Computed values

Q: What does rev-vdW-DF2 give for an Y$_\text{Sn}$ center in 4H-tin disulfide (substitution level 1/8)?
A: The computed widest gap in the density of states around E$_F$ is 0.832 eV and the computed E$_{gap}$ (HOMO-LUMO) is 0.000 eV.
Experimentally, undoped SnS2 (4-layer polytype, P63mc) has a band gap of 2.22 eV (optical absorption).

Q: What does CAM-B3LYP give for Al$_3$AsSb$_2$ (I$\bar{4}$m2, tetragonal)?
A: The computed widest gap in the density of states around E$_F$ is 4.446 eV and the computed E$_{gap}$ (HOMO-LUMO) is 4.446 eV.

Task: estimate the PBEsol result for Mn substituting for Ca in rock-salt CaO (Fm-3m) (1 in 16).
Answer: computed widest gap in the density of states around E$_F$ 1.645 eV and computed E$_{gap}$ (HOMO-LUMO) 1.645 eV
Experiment gives undoped CaO (Fm-3m) a band gap of 6.9 eV (direct, from optical data).

Q: What does r2SCAN give for ε-InSe (P-6m2)?
A: The computed widest gap in the density of states around E$_F$ is 0.835 eV and the computed E$_{gap}$ (HOMO-LUMO) is 0.835 eV.
In the lab, InSe (P-6m2) shows a band gap of 1.31 eV (4 K, near-band-edge photoluminescence peak).

Q: What does SCAN0 give for BeCdSe$_2$ (I$\bar{4}$2d, tetragonal)?
A: The computed widest gap in the density of states around E$_F$ is 3.651 eV and the computed E$_{gap}$ (HOMO-LUMO) is 3.651 eV.

Q: What does revPBE0 give for a neutral Na vacancy (site 1 of 2) in Na2CaSnBr6 (R3) (30-atom cell)?
A: The computed widest gap in the density of states around E$_F$ is 3.339 eV, the computed E$_{gap}$ (HOMO-LUMO) is 1.504 eV, the net spin magnetic moment per cell is 1 μB and the largest atomic spin magnetic moment is 0.300 μB.

Task: estimate the HSE06 result for Ca4N2ClI (R-3m).
Answer: computed widest gap in the density of states around E$_F$ 3.380 eV and computed E$_{gap}$ (HOMO-LUMO) 3.380 eV

Q: What does M05 give for an In$_\text{Tl}$ center in TlC$_4$O$_2$F$_2$ (P$\bar{1}$, triclinic) (substitution level 1/4)?
A: The computed widest gap in the density of states around E$_F$ is 4.141 eV and the computed E$_{gap}$ (HOMO-LUMO) is 4.141 eV.

Task: estimate the HSE06 result for a Se$_\text{S}$ center (site 1 of 3) in enargite-type copper thiophosphate (substitution level 1/16).
Answer: computed widest gap in the density of states around E$_F$ 2.149 eV and computed E$_{gap}$ (HOMO-LUMO) 2.149 eV

Task: estimate the PBEsol result for Cs$_3$RbHg$_2$Sn$_2$ (Pm, monoclinic).
Answer: computed widest gap in the density of states around E$_F$ 0.355 eV and computed E$_{gap}$ (HOMO-LUMO) 0.355 eV

Task: estimate the HSE06 result for an Y$_\text{Sc}$ center (site 2 of 2) in ScAl$_2$N$_3$ (Cm, monoclinic) (substitution level 1/6).
Answer: computed widest gap in the density of states around E$_F$ 4.602 eV and computed E$_{gap}$ (HOMO-LUMO) 4.602 eV

Q: What does HSE06 give for a Hf$_\text{Ba}$ center in rhombohedral barium bismuthate (substitution level 1/8)?
A: The computed widest gap in the density of states around E$_F$ is 0.719 eV and the computed E$_{gap}$ (HOMO-LUMO) is 0.000 eV.